LDA (VWN) predicts that Nb (space group Fm-3m) has a mean density of states in a window of roughly ±0.2 eV centred on E_F of 1.521 states/eV per atom and a Fermi velocity averaged over the Fermi surface of 5.099 10⁵ m/s.
r2SCAN meta-GGA predicts that a sheet of WMoS3Se has an effective mass of electrons of 0.39 m_e.
optB88-vdW gives ReMoS3Se (space group P3m1, No. 156) ((0001) plane strained biaxially by -3%, remaining dimensions unchanged) a mean density of states in a window of roughly ±0.2 eV centred on E_F of 0.271 states/eV per atom.
DFT (PBE) predicts that Tl2Ba2CuO6 (space group I4/mmm) has an a of 3.904 Å, a c of 23.80 Å, a volumetric mass density of 7.719 g cm⁻³, a mean nearest-neighbour (NN) spacing of 2.144 Å, a smallest first-neighbour distance of oxygen of 1.952 Å and a largest O–ligand distance in the first coordination shell of 2.072 Å. Experimentally, it has a = 3.866, c = 23.225 Å and a density of 8.06 g/cm³.
GW (G0W0 from PBEsol) predicts that wurtzite magnesia has a computed lowest direct bandgap of 5.683 eV. In experiments on MgO (magnesia, Fm-3m), the band gap is 7.8 eV.
r2SCAN meta-GGA gives SnFe2BaO6 (space group P4/mmm, No. 123) a mean density of states in a window of roughly ±0.2 eV centred on E_F of 0.367 states/eV per atom, a spin polarisation of the electronic states near the Fermi level of 29.11 % and a maximum site-projected spin moment of 3.294 μ_B.
SevenNet-l3i5 (machine-learned potential) gives PNbS4 (space group I-4, No. 82) (remark: without LO-TO splitting) a top zone-centre optical mode of 391 cm⁻¹.
DFT (PBE) gives cubic LaAlO3 (space group Pm-3m) (+3% biaxial strain in the (111) plane) a lowest zone-center optical phonon frequency (negative if imaginary) of 71.33 cm⁻¹.
DFT (PBEsol) gives Pt4YLaSi4 (space group Cmmm, No. 65) a mean density of states in a window of roughly ±0.2 eV centred on E_F of 0.359 states/eV per atom.
DFT (PBEsol) predicts that ZrGe3Si2N8 (space group C2, No. 5) ((001) plane strained biaxially by +3%, remaining dimensions unchanged) (remark: doubtful) has a hole effective mass (harmonic mean over directions) of 1.956 m_e and an E_strained − E_unstrained of 24.79 meV per atom.
DFT-LDA gives Hf2Si3C4Ge (space group R3m, No. 160) a V/N of 13 Å^3/atom.
PW91 gives cubic calcium fluoride a V/N of 14 Å^3/atom. Measurements on CaF2 (Fm-3m) find a volume of 13.59 Å³/atom (diffraction).
rev-vdW-DF2 gives Ga4TeSe3 (space group P-3m1, No. 164) (P-3m1 chemical order, 0% hetero-pairs) a formation enthalpy of -0.5 eV/atom.
DFT (PBEsol) gives Ge2SiC (space group Pmm2, No. 25) an a of 3.535 Å, a b of 3.606 Å, a c of 15.60 Å, a volumetric mass density of 4.644 g cm⁻³, a mean nearest-neighbour (NN) spacing of 2.157 Å and a smallest first-neighbour distance of silicon of 2.304 Å.
PET-OMat-S (machine-learned potential) predicts that GaInP2 (space group Cm, No. 8) (biaxial ε_∥ = -0.5%, (001) plane) has an E_strained − E_unstrained of 0.429 meV per atom and a ⟨σ_∥⟩ (tension positive) of -0.597 GPa.
DFT (PBE) gives CdMn3S4 (space group P-3m1) (at 1.5 GPa) a V/N of 17 Å^3/atom.
r2SCAN meta-GGA predicts that ReMoS4 (space group P-6m2, No. 187) (P = 6 GPa) has a mean density of states in a window of roughly ±0.2 eV centred on E_F of 0.522 states/eV per atom.
PET-OMAD-S (machine-learned potential) gives SnSi3O8 (space group P2/m, No. 10) a V/N of 9 Å^3/atom.
DFT (PBE) predicts that a sheet of InAlSTe2 has a formation enthalpy of -0.4 eV/atom.
DFT (PBE) predicts that lithia (space group Fm-3m, No. 225) (biaxial ε_∥ = -1%, (111) plane) (remark: without LO-TO splitting) has a top zone-centre optical mode of 535 cm⁻¹. Experimentally, unstrained Li2O (antifluorite, Fm-3m) has a highest zone-centre phonon of 520 cm⁻¹ (powder, Raman spectroscopy).
PET-OMat-S (machine-learned potential) gives rock-salt yttrium monosulfide a Hill shear modulus of 27.66 GPa, a modulus of elasticity (Hill average) of 75.44 GPa, an elastic modulus C11 of 216.4 GPa, an elastic modulus C12 of 30.32 GPa and an elastic modulus C44 of 8.33 GPa. When it is measured, the shear modulus is 48.88 GPa (NaCl type, polycrystal), the Young's modulus is 125.5 GPa (single crystal, isotropic average of ultrasonic single-crystal elastic constants), the C11 is 250 GPa, the C12 is 20 GPa and the C44 is 30 GPa.
r2SCAN+D3(BJ) predicts that Ga2AlBAs4 (space group Pmm2) (remark: doubtful) has an effective mass of electrons of 0.20 m_e.
r2SCAN+SOC gives Pb2Th3 (space group P4/mbm, No. 127) a V/N of 32 Å^3/atom.
PET-OMat-S (machine-learned potential) predicts that BiMgCeSb (space group P4/nmm, No. 129) (remark: without LO-TO splitting) has a top zone-centre optical mode of 227 cm⁻¹.